Simulation summary

Q: What does r2SCANh give for monoclinic Cr2ReO5 in #15?
A: The calculated band gap is 2.26 eV.

Q: What does r2SCAN+rVV10 give for triclinic Bi2ZnFeTe5 in #2 (remark: without spin-orbit coupling)?
A: The calculated band gap is 0.27 eV.

Task: estimate the HSE06 result for monoclinic BiMnO2F in #8.
Answer: calculated band gap 2.22 eV

Task: estimate the r2SCAN+rVV10 result for Li(CF4)3(PF6) in P-1.
Answer: calculated band gap 8.89 eV

Q: What does HSE06 give for Tl9BiTe6 in I4/m?
A: The calculated band gap is 0.77 eV.

Q: What does r2SCAN+rVV10 give for rhombohedral SrGe6 in #166?
A: The calculated band gap is 0.00 eV.

Task: estimate the HSE06 result for monoclinic Na15Zr8O24F in #8.
Answer: calculated band gap 4.86 eV

Q: What does G0W0 with spin-orbit coupling give for monoclinic OsSbTe in #4?
A: The calculated band gap is 1.23 eV.

Task: estimate the r2SCAN+rVV10 result for tetragonal MgGa2SiAs4 in #121.
Answer: calculated band gap 1.22 eV

Task: estimate the r2SCAN+U result for NiV2O6 in P-1.
Answer: calculated band gap 2.22 eV

Task: estimate the HSE06 result for double perovskite Nd2CoMnO6 (remark: 4f levels left out).
Answer: calculated band gap 2.72 eV

Q: What does HSE06 give for Th2HfO6 in P21/c?
A: The calculated band gap is 6.12 eV.

Task: estimate the HSE06 result for orthorhombic PdPS in #60.
Answer: calculated band gap 1.81 eV
When it is measured, the band gap is 1.45 eV.

Task: estimate the r2SCAN+U result for Ba2VO4 in P21/c.
Answer: calculated band gap 1.02 eV

Q: What does r2SCAN+rVV10 give for orthorhombic Li2Tl2SiTe4 in #72?
A: The calculated band gap is 1.05 eV.

Q: What does r2SCAN+rVV10 give for Ge3Se7 in Cc?
A: The calculated band gap is 1.61 eV.
As measured, Ge3Se7 (amorphous) has an optical gap of 1.76 eV.